Simulation summary

r²SCAN gives the (0001) surface of LuZr2TaPbC3 in P63mc a surface energy of 1.3 J/m².
HSE06 gives Rb2CuNbTe4 in C2 a theoretical least direct gap of 1.73 eV and a theoretical band gap with spin-orbit coupling of 1.39 eV.
r²SCAN predicts that Hf9Mo4P in P63/mmc has a formation energy of -0.3 eV per atom.
a fit to the RPA's screening (on r2SCAN's bands) gives hexagonal zinc telluride (ZnTe) in P63mc, No. 186 an inverse range of the screening of 1.17 Å⁻¹.
r2SCAN+D4 gives monoclinic AsPSe3 in P21/c, No. 14 a formation energy of -0.1 eV per atom.
r²SCAN predicts that monoclinic Ba2LuScH2O4 in C2, No. 5 has a volume of 15 Å³ per atom.
HSE06 predicts that trigonal TlSbO3 in P-31c, No. 163 has a theoretical least direct gap of 3.51 eV and a theoretical band gap with spin-orbit coupling of 3.41 eV.
r²SCAN predicts that NaMnZnIn14As16 in C2 has a shear modulus of 26 GPa and a Young's modulus of 67 GPa.
r²SCAN gives Ca3Al2Hf2SiO12 in I41/acd a shear modulus of 81 GPa and a Young's modulus of 204 GPa.
r²SCAN predicts that Fe3Ni4Zn in P4/mmm has a magnetic moment of 1.4 μB per atom.
r2SCAN+rVV10 gives monoclinic CsHf3ZrN5 in Pm, No. 6 a density of 7.55 g/cm³, an energy above competing phases of 38 meV/atom, a cohesive energy of 6.81 eV/atom and a states at Fermi level of 0.11 per eV per atom.
r2SCAN+rVV10 predicts that LaAs in Pm-3m has a density of 6.87 g/cm³, an energy above competing phases of 382 meV/atom, a cohesive energy of 5.10 eV/atom and a states at Fermi level of 0.26 per eV per atom. Experimentally, LaAs (Fm-3m) has a cohesive energy of 1039 kJ/mol (heats of formation).
r2SCAN+rVV10 predicts that Sr2PdO3 in Immm has a volume of 15 Å³ per atom. As measured, it has a volume of 15.05 Å³/atom (diffraction).
r²SCAN predicts that the (110) face of monoclinic Co32IrB31 in Cm, No. 8 (slab: large) has an adsorption energy of H2O by r2SCAN of -0.78 eV.
HSE06 predicts that hexagonal MgInAlAs2Te in P63mc, No. 186 has a theoretical band gap of 1.7 eV.
r²SCAN predicts that tetragonal NaCu5Cd2Ga4 in P4/mbm, No. 127 has a magnetic moment of 0.0 μB per atom.